Simulation summary

When cubic perovskite BaNbO$_3$ is calculated with HSE06 (remark: doubtful: it includes the strain energy of another functional's geometry), the formation energy per atom is -2.97 eV/atom.
We ran vdW-DF2 on Sn2Zn2TeSSe2 (P3m1) (2 + 2 superlattice) (remark: doubtful: it includes the strain energy of another functional's geometry) and found that its formation energy per atom is -0.38 eV/atom.
When tetragonal Pd$_2$AgAl (No. 123) is calculated with SevenNet-l3i5 (machine-learned potential), the formation energy per atom is -0.66 eV/atom.
We ran r²SCAN-L on Ca2Cu2BiSb (P-4m2) (2 + 2 superlattice) and found that its computed band gap is 0.00 eV.
When monoclinic fergusonite lutetium orthoniobate is calculated with HSE06, the average distance d$_{avg}$ from Nb to the 4 nearest atoms is 1.877 Å.
We ran r²SCAN+SOC on trigonal AgLaPd$_2$Al$_2$ (No. 164) and found that its formation energy per atom is -0.69 eV/atom.
When cubic Cr$_3$Cu (No. 223) is calculated with r²SCAN, the computed band gap is 0.00 eV.
We ran PBEsol on trigonal CaZnBiH (No. 156) and found that its computed band gap is 0.59 eV.
We ran PBEsol on monoclinic HfTiGe$_2$O$_8$ (No. 13) (2 + 2 superlattice) (remark: doubtful) and found that its electron band mass is 2.96 m_e.
We ran r²SCAN on tetragonal Hf$_4$Au$_2$AlIn (No. 123) (1 + 1 superlattice) and found that its density of electronic states g(E) within roughly 0.4 eV on either side of the Fermi level is 0.781 states/eV per atom.
We ran PBEsol+DMFT on tetragonal Fe$_2$InS$_2$ (No. 139) and found that its computed band gap is 0.00 eV.
We ran AM05 on tetragonal RbAuC$_2$ (No. 123) and found that its average volume per atom is 27.0 Å³ per atom.
We ran MS-B86bl on orthorhombic TaSi (No. 62) and found that its average volume per atom is 15.2 Å³ per atom.
We ran MS-PBEl on trigonal Cs$_2$MoBr$_6$ (No. 164) (remark: doubtful: so small a gap may close between the k-points) and found that its computed band gap is 0.06 eV.
We ran HSE06 on tetragonal Ti$_2$CO (No. 123) (remark: doubtful: it includes the strain energy of another functional's geometry) and found that its formation energy per atom is -1.80 eV/atom.
As measured, CoSn2 (I4/mcm) has a volume of 18.42 Å³/atom (diffraction). When tetragonal cobalt distannide (No. 140) is calculated with HSE06, the average volume per atom is 17.7 Å³ per atom.
When ScZr3P2 (I4mm) is calculated with LAK (remark: doubtful: it includes the strain energy of another functional's geometry), the formation energy per atom is -1.00 eV/atom.
We ran PBEsol on tetragonal Co$_6$NiPt (No. 123) (1 + 1 superlattice) and found that its average volume per atom is 11.1 Å³ per atom.
When Hf2TaNbSi2 (Pma2) (2 + 2 superlattice) is calculated with r²SCAN, the average distance d$_{avg}$ from Nb to the 15 nearest atoms is 3.089 Å.
We ran r²SCAN on AgSb (Pmma) and found that its computed band gap is 0.00 eV.
We ran PBEsol on Cd4SeTe3 (R3m) and found that its formation energy per atom is -0.41 eV/atom.
As measured, VB (Cmcm) has a formation enthalpy of -138.49 kJ/mol (298 K). We ran MACE-MPA-0 (machine-learned potential) on VB (Pnma) and found that its formation energy per atom is -0.78 eV/atom.
When orthorhombic Hf$_3$Ti$_3$Au$_2$ (No. 51) (2 + 2 superlattice) is calculated with PBEsol, the average volume per atom is 18.3 Å³ per atom.
We ran MACE-MPA-0 (machine-learned potential) on Nb4Co6SiGe (P-6m2) (2 + 2 superlattice) and found that its average volume per atom is 13.0 Å³ per atom.
We ran PET-OMAD-S (machine-learned potential) on Ga2TeSSe (Cc) and found that its formation energy per atom is -0.48 eV/atom.
When trigonal Ni$_3$Pd$_3$Cd$_2$ (No. 164) (2 + 2 superlattice) is calculated with HSE06 (remark: doubtful: the run may have ended in a false, metastable or unconverged electronic or spin state), the density of electronic states g(E) within roughly 0.4 eV on either side of the Fermi level is 0.321 states/eV per atom, the spin polarisation in the vicinity of the Fermi level is -21.04 % and the largest single-site spin moment (m$_{max}$) is 0.901 μB.
We ran SevenNet-l3i5 (machine-learned potential) on rhombohedral MgSc$_2$O (No. 166) and found that its average volume per atom is 17.3 Å³ per atom.
As measured, YB2 (P6/mmm) has a volume of 12.12 Å³/atom (diffraction). We ran r²SCAN on AlB2-type yttrium diboride (No. 191) and found that its average volume per atom is 12.1 Å³ per atom.
We ran r²SCAN on tetragonal BaMg$_2$AuZn (No. 107) and found that its a-axis lattice constant is 4.561 Å, its lattice parameter c is 12.27 Å, its ρ is 5.834 g/cm³, its avg. NN distance r$_{NN}$ is 2.932 Å and its average distance d$_{avg}$ from Zn to the 5 nearest atoms is 2.843 Å.
We ran PBEsol on rhombohedral Ba$_2$La$_4$FeCo (No. 160) (1 + 1 superlattice) and found that its formation energy per atom is 0.07 eV/atom.
When tetragonal RbKCu$_2$C$_4$ (No. 115) (1 + 1 superlattice) is calculated with PET-OMat-S (machine-learned potential), the formation energy per atom is 0.21 eV/atom.
When an atomically thin sheet of SrH$_2$S$_2$ (two layers, parallel, H over S) is calculated with HSE12s, the electron affinity is 1.13 eV.